DFT results

With PET-OMat-S (machine-learned potential), we obtain for tetragonal NdOs2Al2B (space group P4/mmm, No. 123) a bulk modulus of 149 GPa.
With HSE06+BSE, we obtain for monoclinic LaCN2Cl (space group P21/m, No. 11) (remark: doubtful) a binding energy of the lowest direct exciton of 0.808 eV, an energy of the lowest bright exciton of 4.157 eV and a refractive index at 589 nm with excitons of 2.237.
Calculations on cubic RhIn2 (space group Fm-3m, No. 225) with LDA (VWN) yield a density of states within about 0.2 eV of the Fermi level of 0.525 states/eV per atom and a mean Fermi velocity of 8.313 10⁵ m/s.
Calculations on VZn (space group P21/m) (on the lattice of VCu) with PBEsol yield an electron-phonon coupling constant λ of 0.560 and an electrons' mean free path at 300 K of 3.389 nm.
Calculations on cubic Ni3Sn (space group Pm-3m, No. 221) (fixed Ni3Ga cell) with LDA yield a net moment of 0.00 μB per atom.
Calculations on rhombohedral Cu2GaBiO6 (space group R3, No. 146) with rSCAN yield a theoretical band gap of 0.00 eV.
Calculations on orthorhombic Sr4AgAu3P2Sb2 (space group Imm2, No. 44) with PBEsol yield a longitudinal speed of sound in a polycrystal of 3.719 km/s, a transverse speed of sound in a polycrystal of 2.093 km/s and an elastic Debye temperature of 237.1 K.
With HSE12s, we obtain for Pb3Si5 (space group Pmm2) a density of states within about 0.4 eV of the Fermi level of 0.180 states/eV per atom and a highest zone-centre vibration of the computed cell of 460.1 cm⁻¹.
With PET-MAD-S 1.6 (machine-learned potential), we obtain for tetragonal SrPbP (space group P4/nmm, No. 129) (P = 4.5 GPa) a volume of 27.6 Å³ per atom.
With PBEsol, we obtain for LaYInGa (space group P4mm) a lowest optical phonon at the zone centre (negative if imaginary) of 81.70 cm⁻¹, a resistivity from phonons at 300 K (in the basal plane) of 46.27 μΩ cm, a resistivity from phonons at 300 K (along c) of 61.71 μΩ cm, an electron-phonon coupling constant λ of 0.430 and an electrons' mean free path at 300 K of 4.886 nm.
Calculations on LaCuGe3 (space group I4mm) with PET-OMat-S (machine-learned potential) yield an energy of formation of -0.45 eV per atom.
With LDA, we obtain for tetragonal La2RuSe (space group P4/mmm, No. 123) (remark: doubtful) a mean Fermi velocity of 3.296 10⁵ m/s.
Experiment gives Ag (Fm-3m) a plasma energy of 9.01 eV (Drude fit by eye to infrared optical constants). Calculations on fcc Ag with optB86b-vdW yield a density of states within about 0.2 eV of the Fermi level of 0.266 states/eV per atom, a mean Fermi velocity of 14.16 10⁵ m/s, a Drude plasma energy (mean over directions) of 9.146 eV and a resistivity times mean free path, ρλ (mean over directions) of 8.456 10⁻¹⁶ Ω m².
With WC, we obtain for tetragonal Zr2N2O (space group I4/mmm, No. 139) an elastic constant C33 of 277.6 GPa, an elastic constant C44 of 14.65 GPa, a Poisson's ratio (Hill average) of 0.393, a longitudinal speed of sound in a polycrystal of 6.955 km/s, a transverse speed of sound in a polycrystal of 2.919 km/s and an elastic Debye temperature of 377.2 K.
Calculations on tetragonal TaIrPtZn (space group I-4m2, No. 119) with PBEsol yield a volume of 14.8 Å³ per atom.
With PBEsol, we obtain for orthorhombic SrPtO3 (space group Cmcm, No. 63) (remark: doubtful) a static permittivity of 12.7.